{"formula": "orthorhombic HgCdSBr", "sg": "Cmmm", "xc": "HSE06 hybrid DFT", "unit-cell edge length a [Å]": 9.745, "cell parameter along the b axis [Å]": 17.143, "c [Å]": 5.468}
{"formula": "ilmenite cobalt(II) titanate", "xc": "RPBE", "unit-cell edge length a [Å]": 5.117, "c [Å]": 14.163, "observed": "a = 5.044, c = 13.961 Å (ilmenite)"}
{"formula": "γ-tin(IV) nitride", "xc": "PBE0", "unit-cell edge length a [Å]": 8.996, "observed": "a = 9.037 Å (powder, neutron diffraction)"}
{"formula": "BaV2O6·H2O", "sg": "P212121", "xc": "HSE06 hybrid DFT", "unit-cell edge length a [Å]": 7.397, "cell parameter along the b axis [Å]": 9.003, "c [Å]": 10.120}